Calculated properties

According to PET-OMAD-S+D3(BJ) (machine-learned potential), Na3SSe3Ta (space group R3m, No. 160) has an atomic volume of 40.0 Å^3/atom.
At the AM05 level, Mg3O4Zn (space group P4/mmm, No. 123) shows an atomic volume of 9.6 Å^3/atom.
As measured, SrF2 (Fm-3m) has a volume of 16.26 Å³/atom (diffraction). According to GGA-PBEsol, Ni2In-type SrF2 (space group P63/mmc) has an atomic volume of 13.8 Å^3/atom.
At the LDA level, Al2GaP3 (space group Imm2, No. 44) (P = 2 GPa) shows an atomic volume of 19.7 Å^3/atom.
According to GAM, CuSnBi (space group F-43m) (at 1.5 GPa) has an atomic volume of 25.5 Å^3/atom.
According to PET-OMat-S (machine-learned potential), Ge5Si (space group P21, No. 4) has an atomic volume of 21.0 Å^3/atom.
Experiment gives CF5NS2 (P-1) at ambient pressure a volume of 15.72 Å³/atom (diffraction). According to MACE-MPA-0+D3(BJ) (machine-learned potential), CF5NS2 (space group P-1, No. 2) (P = 1 GPa) has an atomic volume of 13.8 Å^3/atom.
According to EAM (force field), CoNi3Zr8 (space group P422, No. 89) has an atomic volume of 17.9 Å^3/atom.
According to r²SCAN, stannite Cu2ZnSiTe4 (space group I-42m) has an atomic volume of 26.6 Å^3/atom.
At the GGA-PBEsol level, Pt2SrYZn2 (space group P-3m1, No. 164) shows an atomic volume of 21.1 Å^3/atom.
Experimentally, Pd3Ti (Pm-3m) has a volume of 13.94 Å³/atom (diffraction). At the r²SCAN level, L12 Pd3Ti shows an atomic volume of 14.7 Å^3/atom.
According to r²SCAN, AlGa5N3P3 (space group P3m1, No. 156) has an atomic volume of 15.6 Å^3/atom.